MACE-MPA-0 (machine-learned potential) run on CuCl (copper(I) chloride) (space group No. 129) finished: average volume per atom = 23.0 A^3/atom [experiment: CuCl (P63mc): volume = 21.25 Å³/atom (diffraction)]
PBEsol run on rutile titanium dioxide, (001) biaxial strain, ε = -2% finished: average volume per atom = 10.1 A^3/atom [experiment: unstrained TiO2 (P42/mnm): volume = 10.41 Å³/atom (diffraction)]
PET-OMAD-S+D3(BJ) (machine-learned potential) run on YInN2 (space group No. 166) finished: average volume per atom = 13.0 A^3/atom
PBE+D3(BJ) run on Hf2TiS6 (space group No. 164) finished: average volume per atom = 20.4 A^3/atom
r²SCAN+D3(BJ) run on H2SeO4 (space group No. 19), under uniaxial strain of +0.5% in the [010] direction finished: average volume per atom = 10.9 A^3/atom [experiment: unstrained H2SeO4 (P212121): volume = 11.54 Å³/atom (diffraction)]
r²SCAN+rVV10 run on GaAlSb2 (space group P3m1) finished: average volume per atom = 28.9 A^3/atom
WC run on InGaNAs (space group No. 160) finished: average volume per atom = 19.3 A^3/atom
PET-OMat-S (machine-learned potential) run on Au (space group Fm-3m), -1.5% biaxial strain in the (001) plane finished: average volume per atom = 17.9 A^3/atom [experiment: unstrained Au (Fm-3m): volume = 16.96 Å³/atom (diffraction)]